DFT results

According to PET-OMat-S (machine-learned potential), delta′-niobium nitride (No. 194) (started as P63/mmc) has a formation energy of -1.07 eV per atom. When NbN (phase not stated) is measured, the formation enthalpy is -235.1 kJ/mol (298 K).

According to GGA-PBEsol, CoIr7Sc4 (No. 12) has a formation energy of -0.70 eV per atom.

At the MACE-MPA-0+D3(BJ) (machine-learned potential) level, spinel Lu2MgS4 (started as I41/amd) shows a formation energy of -2.02 eV per atom.

At the SevenNet-l3i5 (machine-learned potential) level, ordered Cd0.25Zn0.75O (No. 8) shows a formation energy of -1.30 eV per atom.

According to WC, CrMoO6 (P4mm) (remark: doubtful: it relaxed to a cell whose proportions differ from the given one's by over 8%) has a formation energy of -1.74 eV per atom.

At the r2SCAN meta-GGA level, AsLa2N (No. 123) shows a formation energy of -1.33 eV per atom.

According to revPBE, Cs2I9NaPb3 (No. 164) (remark: doubtful: it includes the strain energy of another functional's geometry) has a formation energy of -0.97 eV per atom.

According to rev-vdW-DF2, HfTa2NbN4 (P3m1) (remark: doubtful: it includes the strain energy of another functional's geometry) has a formation energy of -1.01 eV per atom.

According to PET-MAD-S 1.6+D3(BJ) (machine-learned potential), Al2AsB4N5 (No. 38) has a formation energy of -0.36 eV per atom.

At the PET-MAD-S 1.6 (machine-learned potential) level, ordered Sn0.125Si0.375Ge0.5 (No. 24) shows a formation energy of 0.04 eV per atom.

According to GGA-PBEsol, CN3Nb2Ta2 (No. 8) (remark: doubtful: it includes the strain energy of another functional's geometry) has a formation energy of -1.21 eV per atom.

At the vdW-DF-cx level, ReSe4Ti (No. 187) (remark: doubtful: it includes the strain energy of another functional's geometry) shows a formation energy of -0.56 eV per atom.

According to SevenNet-l3i5+D3(BJ) (machine-learned potential), ordered InGa0.5Al0.5O3 (No. 8) has a formation energy of -1.97 eV per atom.

According to PBE+D3, ordered InP0.5Sb0.5 (No. 115) (P-4m2 order with 50% unlike pairs) (remark: doubtful: it includes the strain energy of another functional's geometry) has a formation energy of -0.12 eV per atom.

According to AM05, CdO6OsSr2 (No. 225) (remark: doubtful: it includes the strain energy of another functional's geometry) has a formation energy of -1.85 eV per atom.

At the PBE+U level, BaCrO7Si2 (No. 63) shows a formation energy of -2.94 eV per atom.

According to PBE+D3(BJ), AuAlPCl (R3m) has a formation energy of -0.28 eV per atom.

At the GGA-PBEsol level, CGePb2 (No. 156) shows a formation energy of 1.01 eV per atom.

At the SCAN level, AlGaO3 (No. 8) (remark: doubtful: it includes the strain energy of another functional's geometry) shows a formation energy of -2.74 eV per atom.

According to DFT-LDA, ordered Al0.5In0.5N (No. 166) has a formation energy of -0.69 eV per atom.

At the GGA-PBE level, ordered Hf0.5Ti0.5Cl4 (No. 3) (remark: doubtful: it includes the strain energy of another functional's geometry) shows a formation energy of -1.76 eV per atom.

According to MACE-MPA-0 (machine-learned potential), FePdAgIn (F-43m) has a formation energy of 0.03 eV per atom.

According to MS2, YAg2 (I4/mmm) (remark: doubtful: it includes the strain energy of another functional's geometry) has a formation energy of -0.33 eV per atom. Experimentally, YAg2 (I4/mmm) has a formation enthalpy of -79.8 kJ/mol (high-temperature direct synthesis calorimetry).

At the SevenNet-l3i5 (machine-learned potential) level, lanthanum arsenate (No. 36) shows a formation energy of -2.21 eV per atom. Measurements on LaAsO4 (P21/c) find a formation enthalpy of -1556.9 kJ/mol (298 K).

According to PET-OMat-S (machine-learned potential), BIn3Sb4 (No. 6) has a formation energy of 0.16 eV per atom.

At the PET-MAD-S 1.6 (machine-learned potential) level, AuCd (No. 187) (remark: doubtful: it relaxed to a cell whose proportions differ from the given one's by over 8%) shows a formation energy of -0.12 eV per atom. When AuCd (Pm-3m) is measured, the formation enthalpy is -37.8 kJ/mol.

According to r2SCAN meta-GGA, C3Mo2Nb3Ta (No. 156) has a formation energy of -0.49 eV per atom.

At the BLYP level, ordered SnS1.75Se0.25 (No. 160) shows a formation energy of -0.37 eV per atom.

At the r2SCAN meta-GGA level, protactinium nitride (No. 186) shows a formation energy of -1.28 eV per atom.

At the PET-OMat-S (machine-learned potential) level, ordered Cd0.5Zn2.5As2 (No. 111) shows a formation energy of 0.04 eV per atom.

At the r2SCAN meta-GGA level, Cu3NbSe2S2 (Cmm2) shows a formation energy of -0.68 eV per atom.

At the PET-MAD-S 1.6 (machine-learned potential) level, GaN5Sc2Y2 (No. 139) shows a formation energy of -1.65 eV per atom.